Calculated properties

crystal, symmetry, case, functional, remark, result, experiment
HfN, P63/mmc, -, AM05, -, density of states within about 0.2 eV of the Fermi level 0.377 states/eV per atom; mean Fermi velocity 4.986 10⁵ m/s, -
InScYN3, P3m1, -, LDA, -, bulk modulus 198 GPa, -
Sn2ZnCdO6, R3, -2.25% biaxial strain in the (10-10) plane, PBEsol, -, electron effective mass 0.18 m_e, -
SnSiO4, Cmmm, -, GW (G0W0 from PBE), -, theoretical band gap 4.17 eV, -
WTi3Si2Ta2, Pm, -, LDA, -, theoretical band gap 0.00 eV, -
Si3Sb4, P63/m, -, LAK, doubtful, density of states within about 0.4 eV of the Fermi level 0.246 states/eV per atom, -
ordered Ga0.75Al0.25As, Pm, -, LDA, -, volume 22.2 Å³/atom, -
orthorhombic FeS2, -, +1% biaxial strain in the (001) plane, r²SCAN, without LO-TO splitting, highest zone-center phonon 443 cm-1, unstrained FeS2 (Pnnm): highest zone-centre phonon 455 cm⁻¹ (Raman scattering)
SnAgLi2, F-43m, -, RPBE, -, lowest optical phonon at the zone centre (negative if imaginary) 117.1 cm⁻¹, -
WMoRu5Ir, Amm2, -, r²SCAN, -, density of states within about 0.2 eV of the Fermi level 0.802 states/eV per atom, -
WMoIrPt, Pmm2, -, PBE, -, formation energy -0.32 eV/atom, -
ordered Ga0.75Al0.25N, Cm, -3% biaxial strain in the (010) plane, PBE, -, theoretical band gap 2.46 eV, "Ga0.75Al0.25N (alloy, P63mc): band gap 3.95 eV (film, 106 nm, 300 K, spectroscopic ellipsometry)"